DFT results

Q: What does r2SCAN give for delafossite LaCuO₂ ((101̄0)-plane biaxial strain: -0.8%)?
A: The CBM effective mass is 0.72 m_e.

Q: What does r2SCAN give for tetragonal LaCu₂O₄ (I4₁/a)?
A: The average volume per atom is 12.0 Å3/atom.

Q: What does PBEsol give for rhombohedral Pb₃Si₁₃ (R3m) (at 2 GPa)?
A: The electronic DOS in a window of about ±0.4 eV centered on the Fermi energy is 0.176 states/eV per atom.

Q: What does r2SCAN-L give for tetragonal Sc₄MgZnGa₂ (P4/mmm)?
A: The calculated band gap E_g is 0.00 eV.

Q: What does r2SCAN give for cubic Mo₆RhPd (Pm3̄)?
A: The calculated band gap E_g is 0.00 eV.

Task: estimate the PBEsol+U result for orthorhombic Rb₂FeO₄ (Cmcm) (collinear AFM, moments changing sign from one (001) plane to the next) (remark: doubtful: it includes the strain energy of another functional's geometry).
Answer: energy difference E − E(FM start) -0.36 meV per Fe atom

Task: estimate the PBEsol result for Rh2Pt4In7Sn (Pm) (+0.8% uniaxial strain along [100]).
Answer: calculated band gap E_g 0.00 eV

Q: What does r2SCAN give for monoclinic Zn₃CdHgSeTe₄ (Pm) (-3% axial strain in the [010] direction)?
A: The lattice parameter along the a axis is 7.701 Å, the lattice parameter b is 4.259 Å, the c-axis length is 18.29 Å, the mass per unit volume is 6.159 g/cc, the mean nearest-neighbour distance is 2.631 Å and the d_min(Hg–first shell) is 2.768 Å.

Task: estimate the optB86b-vdW+U result for orthorhombic CrSiO₃ (Pmma) (two-up, one-down spin sequence).
Answer: largest atomic spin magnetic moment 3.710 μB and ΔE relative to the FM-initialised state -36.89 meV per Cr atom

Task: estimate the MACE-MPA-0 (machine-learned potential) result for InAl3P3As (P3m1).
Answer: bulk modulus B_0 82 GPa

Task: estimate the r2SCAN result for high quartz (SiO₂) (+1.6% axial strain in the [0001] direction) (remark: doubtful).
Answer: harmonic average of the effective mass of holes over crystal directions 2.521 m_e

Task: estimate the PBEsol result for orthorhombic Pb₄SeS₃ (Cmmm).
Answer: formation energy -0.54 eV per atom

Task: estimate the HSEsol result for monoclinic NiAlCl₆ (C2/m) ((100)-plane biaxial strain: +3%).
Answer: calculated band gap E_g 0.91 eV

Task: estimate the PBEsol result for Sc5Co4Ga (P4/mmm).
Answer: calculated band gap E_g 0.00 eV

Q: What does HSE12s give for rhombohedral MgScS₂ (R3̄m)?
A: The electronic DOS in a window of about ±0.2 eV centered on the Fermi energy is 0.342 states/eV per atom, the average v_F is 5.630 10⁵ m/s, the G_Hill is 59.98 GPa, the E_VRH is 148.2 GPa, the single-crystal elastic constant C11 is 172.5 GPa and the single-crystal elastic constant C12 is 51.56 GPa.

Task: estimate the HSE06 result for monoclinic Si₇C (Pm) (at 2.5 GPa).
Answer: electronic DOS in a window of about ±0.2 eV centered on the Fermi energy 0.023 states/eV per atom

Q: What does PBEsol give for KMnF3 (I4/mcm) (+1.5% uniaxial strain along [001]) (remark: not the ground state)?
A: The average volume per atom is 14.5 Å3/atom.
Measurements on unstrained KMnF3 (Pm-3m) find a volume of 14.66 Å³/atom (190 K, diffraction).

Q: What does HSEsol give for orthorhombic AuCuZn₂ (Pmmn) ((001)-plane biaxial strain: -0.8%)?
A: The average volume per atom is 13.9 Å3/atom.
When unstrained AuCuZn2 (Fm-3m) is measured, the volume is 14.26 Å³/atom (diffraction).

Q: What does PBEsol give for orthorhombic TiV₂Mo (Immm) (remark: without LO-TO splitting)?
A: The highest phonon wavenumber at q = 0 (without LO–TO splitting) is 296 cm⁻¹.

Q: What does WC give for trigonal MgZn₂O₃ (P3̄m1) ((0001)-plane biaxial strain: +0.8%)?
A: The average volume per atom is 9.7 Å3/atom.

Task: estimate the PBEsol result for trigonal InGaAlP₃ (P3m1).
Answer: average volume per atom 21.9 Å3/atom

Q: What does SOGGA give for cubic KBaP (F4̄3m)?
A: The formation energy is -0.63 eV per atom.

Task: estimate the rVV10 result for triclinic C₂₈H₂₆Ge₂ (P1̄) (remark: without LO-TO splitting).
Answer: highest phonon wavenumber at q = 0 (without LO–TO splitting) 3147 cm⁻¹

Task: estimate the HSE06 result for AgGaO2 (Pna21).
Answer: lattice parameter along the a axis 5.602 Å, lattice parameter b 7.158 Å, c-axis length 5.512 Å, mass per unit volume 6.299 g/cc, mean nearest-neighbour distance 1.969 Å and d_min(O–first shell) 1.839 Å
When it is measured, a = 5.562, b = 7.147, c = 5.469 Å (synchrotron powder XRD, on the paper's own axes).